First-principles data

Formula & Space group & Case & Theory & Remark & Highest Γ-point phonon frequency [cm^-1] & experimental value \\
\hline
Ga4AlP3As2 & Imm2 & - & GFN1-xTB (tight binding) & without LO-TO splitting & 376 & - \\
WCo$_{2}$Ni & I$\bar{4}$m2, #119 & - & EAM (force field) & without LO-TO splitting & 290 & - \\
carbon dioxide & Cmce, #64 & - & rVV10 & without LO-TO splitting & 2294 & CO2 (alpha-CO2 (cubic), Pa-3): highest zone-centre phonon = 2344 cm⁻¹ (film, 65 K, infrared transmission spectroscopy) \\
Ta$_{2}$Ag$_{9}$Ni & P4/mmm, #123 & - & r2SCAN & doubtful; without LO-TO splitting & 175 & - \\
Zr$_{2}$Ta$_{2}$CN$_{3}$ & Imm2, #44 & - & SevenNet-l3i5 (machine-learned potential) & without LO-TO splitting & 550 & - \\
Ti2Cu2WRu3 & P4mm & - & HSE06 & without LO-TO splitting & 374 & - \\
ordered CoGa$_{0.2}$Al$_{0.8}$ & P4/mmm, #123 & - & HSE06 & without LO-TO splitting & 450 & - \\
Mn4Fe2GeSi & P-4m2 & - & MACE-MPA-0 (machine-learned potential) & without LO-TO splitting & 328 & - \\
Ti$_{6}$MoAl$_{5}$ & Cmmm, #65 & - & PBEsol & without LO-TO splitting & 365 & - \\
YNi$_{3}$B$_{2}$ & P6/mmm, #191 & - & PBEsol & without LO-TO splitting & 558 & - \\
S$_{2}$As$_{2}$O$_{9}$ & P2$_{1}$/c, #14 & 2 GPa & rVV10 & without LO-TO splitting & 1201 & - \\
ordered In$_{0.5}$Ga$_{0.5}$As & P3m1, #156 & - & r2SCAN & without LO-TO splitting & 246 & - \\
In$_{2}$S$_{2}$Te & R3m, #160 & - & rev-vdW-DF2 & without LO-TO splitting & 254 & - \\
LaAuO$_{3}$ & Ama2, #40 & - & PBEsol & without LO-TO splitting & 646 & - \\
Hf$_{4}$Cr$_{2}$IrRh & P4/mmm, #123 & - & SevenNet-l3i5 (machine-learned potential) & without LO-TO splitting & 194 & - \\
Ca$_{2}$Cu$_{3}$Ga & R$\bar{3}$m, #166 & - & SevenNet-l3i5 (machine-learned potential) & without LO-TO splitting & 192 & - \\
ordered Ba$_{0.75}$Ca$_{0.25}$Te & P4/mmm, #123 & - & PBEsol & without LO-TO splitting & 157 & - \\
Rb$_{2}$LiAgBr$_{2}$Cl$_{2}$ & Pmm2, #25 & - & PBEsol & without LO-TO splitting & 306 & - \\
Pb2MgHgTe4 & Cmmm & - & PET-MAD-S 1.6 (machine-learned potential) & without LO-TO splitting & 234 & - \\
Ru$_{2}$Te$_{3}$ & R$\bar{3}$, #148 & - & SevenNet-0 (machine-learned potential) & without LO-TO splitting & 176 & - \\
RuPt & P4/mmm, #123 & +2.25% shear, axes [001] and [100] & r2SCAN & without LO-TO splitting & 209 & - \\
TiZnMg$_{2}$ & P4/mmm, #123 & - & HSE03 & without LO-TO splitting & 331 & - \\
Ru8Si & I4/mmm & - & MACE-MPA-0 (machine-learned potential) & without LO-TO splitting & 217 & - \\
AgH4C2N3Te2 & P21/c & - & SevenNet-0+D3(BJ) (machine-learned potential) & doubtful: it relaxed to a cell whose proportions differ from the given one's by over 8%; without LO-TO splitting & 3446 & - \\